First-principles data

RuH3 in Pm-3m | rSCAN | theoretical band gap: 0.0 eV
cubic ZrFe2Ge in Fm-3m, cubic | vdW-DF (remark: doubtful: the gap is so narrow that the bands may be crossed or inverted) | theoretical band gap: 0.1 eV
monoclinic Mo4TiSTe9 in Cm, monoclinic | rVV10 | theoretical band gap: 0.0 eV
orthorhombic Co4SiGe in Pmc21, orthorhombic, keeping the Ru4SiGe lattice | HSEsol | theoretical band gap: 0.0 eV
hexagonal InLiO2 in P63/mmc, hexagonal | LDA | theoretical band gap: 1.9 eV [experiment: InLiO2 (tetragonal, I41/amd): band gap = 4.0 eV (powder, UV-vis diffuse reflectance)]
α-TiCr2, pressure: 16 GPa | HSEsol | theoretical band gap: 0.0 eV
rhombohedral Sc2Te2S in R-3m, rhombohedral | HLE17 | theoretical band gap: 0.5 eV
Ti3MoCo2Si3 in Amm2, +2% biaxial strain in the (001) plane, other dimensions held | HSE06 | theoretical band gap: 0.0 eV
monoclinic Co3NiAl2 in Cm, monoclinic | PBEsol | theoretical band gap: 0.0 eV
rhombohedral SiZr3SnO10 in R3m, rhombohedral | HSE06 | theoretical band gap: 3.2 eV
tetragonal CHN in I4mm | r2SCAN+D3(BJ) | theoretical band gap: 7.0 eV
monoclinic FeCo2Pt4Ni in P2/m, monoclinic, +1% isotropic strain within the (100) plane | r²SCAN | theoretical band gap: 0.0 eV